Computed values

| crystal | space group | system | method | remark | result | experiment |
|---|---|---|---|---|---|---|
| CrSeS | P3m1 | - | HSE06 hybrid DFT | - | density of electronic states g(E) within roughly 0.2 eV on either side of the Fermi level 0.331 states/eV per atom; spin polarisation in the vicinity of the Fermi level 41.87 %; maximum atom-resolved spin moment 2.956 Bohr magnetons | - |
| WRh$_{2}$Al$_{3}$ | P4/mmm | - | PET-OMat-S (machine-learned potential) | - | VRH shear modulus G 77.82 GPa; Young's modulus (Voigt–Reuss–Hill average) 205.3 GPa; c$_{11}$ 271.0 GPa; c$_{12}$ 163.2 GPa; c$_{13}$ 150.3 GPa; c$_{33}$ 238.0 GPa | - |
| C$_{10}$H$_{8}$Br$_{2}$Cl$_{2}$N$_{2}$Pd | P$\bar{1}$ | at a pressure of 2 GPa | HSE06+D3(BJ) | without LO-TO splitting | ω$_{max}$(Γ) 3278 cm⁻¹ | - |
| Ba$_{2}$PBr | R$\bar{3}$m | - | SevenNet-l3i5 (machine-learned potential) | - | VRH shear modulus G 14.29 GPa; Young's modulus (Voigt–Reuss–Hill average) 35.81 GPa; c$_{11}$ 52.69 GPa; c$_{12}$ 17.71 GPa; c$_{13}$ 15.29 GPa; c$_{33}$ 27.35 GPa | - |
| C$_{10}$H$_{6}$Se$_{2}$ | P$\bar{1}$ | - | PET-OMat-S+D3(BJ) (machine-learned potential) | - | average volume per atom 11.8 A^3/atom | volume = 12.25 Å³/atom (298 K, diffraction) |
| NbNiSi | P4/nmm | - | BEEF-vdW | - | ΔH$_{f}$ -0.68 eV/atom | - |
| RuGe | Pnma | - | MN15-L | - | density of electronic states g(E) within roughly 0.2 eV on either side of the Fermi level 0.695 states/eV per atom | - |
| Lu$_{2}$TeS | R$\bar{3}$m | - | LDA (VWN) | - | density of electronic states g(E) within roughly 0.2 eV on either side of the Fermi level 0.354 states/eV per atom; mean Fermi speed 3.876 10⁵ m/s | - |
| NiPt$_{3}$Si$_{8}$ | Pm$\bar{3}$m | +2.4% (110) biaxial strain | LAK | - | optical reflectance for 589 nm light 36.49 %; optical constant n at 193 nm 2.086; extinction coefficient k at 193 nm 2.146 | - |
| BaAg$_{2}$GeSe$_{3}$S | Cm | -0.75% (010) biaxial strain | PET-MAD-S 1.6 (machine-learned potential) | - | average volume per atom 25.9 A^3/atom | - |
| ScWRu | Imma | - | PBEsol+DMFT | - | largest long-lived d-shell local moment in the paramagnetic state 0.092 Bohr magnetons; maximum instantaneous local moment of a d shell 1.510 Bohr magnetons; ratio of the quasiparticle effective mass to the band mass 1.060 | - |
| LaFe$_{2}$Ga | P6$_{3}$/mmc | - | DFT (PBEsol) | - | density of electronic states g(E) within roughly 0.2 eV on either side of the Fermi level 1.061 states/eV per atom; maximum atom-resolved spin moment 1.361 Bohr magnetons; element-resolved orbital moment for the most magnetic element 0.032 Bohr magnetons | - |